Computed values

Task: estimate the MACE-MPA-0 (machine-learned potential) result for cubic SrTl in Pm-3m (-1.2% biaxial strain in the (001) plane) (remark: without LO-TO splitting).
Answer: highest zone-center phonon 85 cm-1

Task: estimate the DFT-LDA result for CuAu-type In0.5Ga0.5As (+0.8% biaxial strain in the (001) plane).
Answer: volume 25.1 Å³/atom

Task: estimate the revPBE result for ZrTiSi2 in Pmn21.
Answer: calculated band gap 0.00 eV

Task: estimate the SCAN result for rock-salt InN in Fm-3m (+1.5% biaxial strain in the (001) plane).
Answer: volume 12.7 Å³/atom
As measured, unstrained InN (P63mc) has a volume of 15.39 Å³/atom (diffraction).